[DFT (PBE)] SnPtSe4, sheet, +1.2% biaxial strain in its plane: computed band gap = 0.97 eV
[GFN1-xTB (tight binding)] GeSi₃ [R3m]: lowest zone-center optical phonon frequency (negative if imaginary) = 79.37 1/cm
[PET-OMat-S (machine-learned potential)] HgSe₂Zn [R3m] (remark: doubtful: it includes the strain energy of another functional's geometry): E_f = -0.41 eV atom⁻¹
[DFT (PBE)] cubic CTi: cell volume per atom = 10.2 Å^3/atom [expt.: volume 10.13 Å³/atom (diffraction)]
[SevenNet-l3i5 (machine-learned potential)] B₄Hf₃NZr₂ [R3m]: G_Hill = 92.82 GPa, aggregate Young's modulus Y (VRH) = 240.2 GPa, elastic stiffness coefficient c11 = 305.6 GPa, elastic stiffness coefficient c12 = 128.4 GPa, elastic stiffness coefficient c13 = 150.0 GPa, elastic stiffness coefficient c33 = 281.1 GPa
[r2SCAN+rVV10] As₃Bi₅ [R3m], lattice parameters set to Sb₅As₃ values (remark: doubtful): density of electronic states g(E) within roughly 0.2 eV on either side of the Fermi level = 0.091 states/eV per atom
[PET-OMAD-S+D3(BJ) (machine-learned potential)] AlGa₂P₃ [I4̄m2]: bulk modulus B = 85 GPa
[DFT (r2SCAN)] TaRe2S5Se, sheet, +2.4% uniaxial strain in its plane, at right angles to a shortest lattice vector, other dimensions held (remark: doubtful): E_vac − E_F = 4.89 eV
[DFT (PBEsol)] cubic BaFeO3 [Pm-3m], -0.5% biaxial strain in the (001) plane: cell volume per atom = 11.7 Å^3/atom [expt.: unstrained BaFeO3 (R3m): volume 13.08 Å³/atom (293 K, diffraction)]
[MACE-MPA-0 (machine-learned potential)] BePbS₂ [R3̄m]: E_f = -0.35 eV atom⁻¹
[MACE-MPA-0 (machine-learned potential)] Ge2ZrTiO6 [Pmm2], at 6 GPa: cell volume per atom = 13.1 Å^3/atom
[PET-OMat-S (machine-learned potential)] PdPb2 [I4/mcm], +1% biaxial strain in the (001) plane, other dimensions held: E_strain = 1.972 meV per atom, ⟨σ_∥⟩ (tension positive) = 1.244 GPa